Computed values

We ran PBEsol on HfZr2 in P6/mmm and found that its heat of formation is -0.04 eV atom⁻¹. When LuPdZn in P-62m is calculated with PBE, the theoretical band gap is 0.00 eV. We ran PBEsol on ZrGaAl2 in I4/mmm and found that its resistivity ρ at 300 K is 11.7 μΩ cm. We ran r²SCAN+D4 on alpha-TiNBr and found that its m*_DOS,e is 1.26 m0, its closest approach in energy of the next band to the lowest conduction band in the vicinity of the CBM is 1.26 eV, its lightest principal electron mass is 0.23 m0, its splitting between the lowest and next conduction bands at the conduction band minimum is 1.38 eV, its valence-band DOS effective mass is 1.16 m0 and its minimum splitting between the top two valence bands near the VBM is 0.17 eV. When HoAgSiO4 in Pnma is calculated with r2SCAN, the calculated density is 6.44 g/cm³. We ran r²SCAN+rVV10 with independent particles and HSE06's gap on Cs2P3 in Fmmm and found that its electronic contribution to the relative permittivity at the independent-particle level is 5.93, its spread of the absorption onset energy E_onset between polarisations is 0.25 eV and its abs. coeff. (589 nm) is 18.52 per μm. When NiSb2 in Pa-3 is calculated with r2SCAN, the width of the spectral range with hyperbolic behavior is 0.00 eV, the CIELAB chroma is 2, the L* colour parameter is 84, the redness (a*) is 2, the CIELAB b* is -1 and the smallest principal value of ħω_p is 2.76 eV. When Na3ScBr6 in P2_1/c is calculated with r2SCAN, the ion-clamped dielectric constant is 3.22, the frequency of the lowest-lying optical mode is 29 cm-1, the highest zone-centre phonon wavenumber with the longitudinal-optical (LO) correction is 285 cm-1, the maximum refractive index n over all polarization directions is 1.80 and the largest principal component of the Born dynamical charge on scandium is 3.59 e. We ran r2SCAN on SrSbSe2F in P4/nmm and found that its localised surface plasmon Q factor (−ε_1/ε_2) for 1064 nm light is 0.00, its reflectance at 1064 nm is 54 % and its ΔR between polarizations at 1064 nm is 47 points. We ran HSE06 on Li2C2 in Immm and found that its theoretical band gap is 4.72 eV. Experiment gives SrZnO2 (Pnma) a band gap of 3.95 eV (nanostructure, optical absorption edge). We ran HSE06 on SrZnO2 in Cmcm and found that its theoretical direct band gap is 2.88 eV. We ran r²SCAN with spin-orbit coupling on RbPdBi in P2_13 and found that its average band spin splitting at the Fermi energy calculated with r2SCAN is 105 meV. When CsNb(PO4)2 in C2/m is calculated with r2SCAN, the highest Γ-point phonon frequency without LO–TO splitting is 1281 cm-1, the Raman shift of the strongest line from 120 to 400 cm⁻¹ is 321 cm-1, the scattering efficiency S of the strongest band at Raman shifts from 120 to 400 cm⁻¹ is 160.1 10⁻⁹ per cm and steradian, the total Raman scattering efficiency in the 120–400 cm⁻¹ range (excluding LO modes) is 207.6 10⁻⁹ per cm and steradian and the peak area of the strongest Raman mode in the 120–400 cm⁻¹ region normalized to the area of the entire spectrum is 23 %. We ran r2SCAN on La2BeN2 in I4/mmm and found that its net magnetic moment μ is 0.00 Bohr magnetons per atom. When BaHI in P-6m2 is calculated with r²SCAN+rVV10, the heat of formation is -1.42 eV atom⁻¹. In the lab, CuTe (Pmmn) shows a volume of 21.37 Å³/atom (diffraction). When CuTe in F-43m is calculated with r2SCAN, the volume is 24.9 Å³ per atom. We ran r²SCAN+rVV10 on Rb2TlPo6 in I4/mmm and found that its heat of formation is -0.44 eV atom⁻¹. When SrOBr2 in R3m is calculated with r2SCAN, the volume is 28.7 Å³ per atom. We ran r2SCAN on Yb4Rh7P6 in Im-3m (remark: the magnetic order is undecided) and found that its net magnetic moment μ is 0.10 Bohr magnetons per atom. We ran HSE06 on Cs6Tl4Ca5Cl20 in Imm2 and found that its theoretical band gap is 4.19 eV. When SrYTl2 in Fm-3m is calculated with PBEsol, the net magnetic moment μ is 0.00 Bohr magnetons per atom. When TaNbSe2Cl2 in P3m1 is calculated with r²SCAN+D4, the energy above the convex hull of competing phases is 37 meV atom⁻¹. We ran r²SCAN+rVV10 on BaPoO3 in R-3c and found that its net magnetic moment μ is 0.00 Bohr magnetons per atom. We ran r2SCAN on AgHg2AsO4 in Pbam and found that its heat of formation is -0.83 eV atom⁻¹. We ran r2SCAN on Lu3B2N2 in R-3m and found that its net magnetic moment μ is 0.00 Bohr magnetons per atom. When Zn3Te4 in C2 is calculated with r²SCAN+rVV10 with independent particles and r²SCAN+rVV10's gap, where absorption reaches 1 per μm (remark: by direct transitions alone, 0.62 eV above the indirect gap), the optical absorption edge taken at α = 1 μm⁻¹ is 1.76 eV. When Sc3AlN in Pm-3m is calculated with r²SCAN, at 300 K with vibrations, the V(300 K) from r2SCAN with phonon contributions is 17.25 Å³ per atom. We ran r2SCAN on LiAuBi in F-43m and found that its volume is 23.2 Å³ per atom. We ran Boltzmann equation in r²SCAN on Ra2LaTaO6 in C2/m (temperature: 300) and found that its mean phonon thermal conductivity at 300 K calculated with the r2SCAN functional is 1.13 W/(m·K), its smallest principal value of the lattice thermal conductivity tensor at 300 K from the Boltzmann transport equation with r²SCAN is 1.11 W/(m·K), its ratio of maximum to minimum directional lattice thermal conductivity at 300 K from the Boltzmann transport equation with the r2SCAN functional is 1.04, its mean fractional phonon linewidth at T = 300 K from r²SCAN Boltzmann transport calculations is 7.5 % and its relative coherence contribution to the lattice thermal conductivity at 300 K (BTE, r2SCAN) is 34 %. We ran HSE06 on SrNd3ON3 in P4/mmm (remark: 4f levels left out) and found that its theoretical band gap is 0.77 eV. When Na3La3Sn2Se8 in R3m is calculated with r²SCAN, averaged at 300 K, the avg. m_h* is 0.21 m0. We ran r²SCAN+rVV10 on Cs2KBi in P6_3/mmc and found that its heat of formation is -0.53 eV atom⁻¹.